Simulation summary

O4 Pd1 Se1 (C2/c, no. 15); DFT-HSE06; volume: 16.2 Å³/atom
Be1 Cl2 (P2₁/c, no. 14); r²SCAN+rVV10; volume: 20.6 Å³/atom [measured: Be1 Cl2 (Ibam): volume 22.58 Å³/atom (diffraction)]
C2 Cr1 Mn2 (Pnma, no. 62), no spin; DFT-PBE; volume: 8.4 Å³/atom
Ba2 Co1 O6 Pt1 (C2, no. 5); r²SCAN+U; volume: 14.4 Å³/atom
Pa1 Pt1 Tl1 (F-43m, no. 216); DFT-PBEsol; volume: 24.3 Å³/atom
PbGd2O2 (I4/mmm); DFT-r2SCAN; volume: 21.3 Å³/atom
Cs2MgVCl6 (P-3m1); r²SCAN+U; volume: 28.4 Å³/atom
Cl6 Mo1 Ti1 (P312, no. 149); r²SCAN+U+rVV10; volume: 24.2 Å³/atom
B1 Li1 O2 (Pc, no. 7); r²SCANh; volume: 8.8 Å³/atom [measured: B1 Li1 O2 (P21/c): volume 9.26 Å³/atom (diffraction)]
F1 O1 V1 (Pmn2₁, no. 31); PBE+U; volume: 11.4 Å³/atom
KNa2VO4 (Pmn21); DFT-r2SCAN; volume: 15.5 Å³/atom
KV2SiO6 (Cc); r²SCAN+U; volume: 12.3 Å³/atom